Computed values

Sc2Ru3Ir in R-3m, lattice parameters set to Sc2Fe3Ir values
functional: PBEsol+SOC
mean density of states in a window of roughly ±0.2 eV centred on EF: 0.740 states/eV per atom

SrAsH in P2_1/m
functional: PBEsol
electron effective mass m*: 0.37 m_0

CsTlBr2 in R-3m
functional: PBEsol
softest optical mode frequency at q = 0 (negative if unstable): 34.72 cm-1
ε∞ (isotropic average): 3.573
directionally averaged long-wavelength refractive index: 1.890
ne − no: -0.071

Au2SnSb in R-3m, -0.75% biaxial strain in the (11-20) plane
functional: r²SCAN
remark: without LO-TO splitting
highest-frequency Γ mode without LO–TO splitting: 123 cm-1

KCl2F in P4/mmm
functional: r²SCAN
remark: doubtful
reciprocal of the direction-averaged inverse hole effective mass: 2.141 m_0

SrZrAsPO8 in Cm
functional: MACE-MPA-0 (machine-learned potential)
remark: doubtful: the cell and its end members may not have kept one structure
E_mix (ref. SrZrP2O8 and SrZrAs2O8, both C2/m): 3.476 meV per atom

CoAg5 in P4/mmm
functional: MACE-MPA-0 (machine-learned potential)
V/N: 16.9 A^3/atom

Ba2Al7Sn in P-4m2, lattice parameters set to Ba2Al7Ge values
functional: r²SCAN
phonon resistivity ρph perpendicular to c at T = 300 K: 13.35 μΩ cm
c-axis ρe-ph at 300 K: 100.3 μΩ cm
λe-ph: 0.345
electron mean free path λ (300 K): 12.03 nm

AgTlTe in P-6m2
functional: r²SCAN
heat of formation: -0.24 eV atom⁻¹
observed: AgTlTe (Pnma): formation enthalpy = -62.8 kJ/mol, or -0.217 eV/atom (298 K, EMF)

SnSiC3 in R-3m, lattice parameters set to GeSiC3 values
functional: r²SCAN+rVV10
remark: without LO-TO splitting
highest-frequency Γ mode without LO–TO splitting: 1312 cm-1

Zr2MoB6 in P6/mmm
functional: r²SCAN
phonon resistivity ρph perpendicular to c at T = 300 K: 20.89 μΩ cm
c-axis ρe-ph at 300 K: 22.04 μΩ cm
λe-ph: 0.697
electron mean free path λ (300 K): 5.012 nm

Cs2BaCd2O4 in C2/m
functional: PBEsol
electron effective mass m*: 0.38 m_0

MgGa2As2O7 in R32
functional: HSE06
heat of formation: -1.72 eV atom⁻¹

Ca2CdSnN in P4/mmm
functional: PBEsol
remark: without LO-TO splitting
highest-frequency Γ mode without LO–TO splitting: 385 cm-1

zinc-blende GaSb in F-43m, +2.4% shear strain between [001] and [110]
functional: PET-MAD-S 1.6 (machine-learned potential)
softest optical mode frequency at q = 0 (negative if unstable): 219.5 cm-1

wurtzite CdSe in P6_3mc
functional: PBEsol
direction-averaged lattice contribution to the thermal conductivity at 300 K: 7.631 W/(m·K)
κL perpendicular to c at 300 K: 7.316 W/(m·K)
lattice thermal conductivity parallel to c (300 K): 8.261 W/(m·K)
directionally averaged lattice thermal conductivity at 300 K without isotope scattering: 7.835 W/(m·K)
observed: thermal conductivity = 0.09 W/(cm K) (hexagonal), thermal conductivity = 6.2 W/(m K) (hexagonal, point group 6mm, single crystal, in the basal plane, 293 K), thermal conductivity = 6.9 W/(m K) (hexagonal, single crystal, along c)

AgPN2 in I-42d
functional: TM
V/N: 11.0 A^3/atom

RbBC in P63/mmc
functional: LDA
remark: doubtful: it includes the strain energy of another functional's geometry
heat of formation: 0.33 eV atom⁻¹

ordered In2Sb0.5P0.5Bi in I-4, under biaxial strain of +2% in the (001) plane
functional: r²SCAN
theoretical energy gap: 0.00 eV

Rb2MgSiS4 in I-42m
functional: rMGGAC
reciprocal of the direction-averaged inverse hole effective mass: 1.758 m_0

CaCdAsH in P6_3mc, +1.5% [11-20] uniaxial strain
functional: r²SCAN
V/N: 20.4 A^3/atom

Hg2Zn3S5 in R3m
functional: SevenNet-l3i5 (machine-learned potential)
G_VRH: 20.09 GPa
E_Hill: 54.14 GPa
C11: 83.36 GPa
C12: 47.01 GPa
C13: 40.61 GPa
C33: 111.4 GPa

CrMn2Ni in Fm-3m, +3.6% biaxial strain parallel to (001), zero out-of-plane strain
functional: PBEsol
remark: doubtful
softest optical mode frequency at q = 0 (negative if unstable): 193.9 cm-1

Cs2MgCl4 in I4/mmm
functional: HSE06
V/N: 31.9 A^3/atom
observed: Cs2MgCl4 (Pnma): volume = 34.72 Å³/atom (diffraction)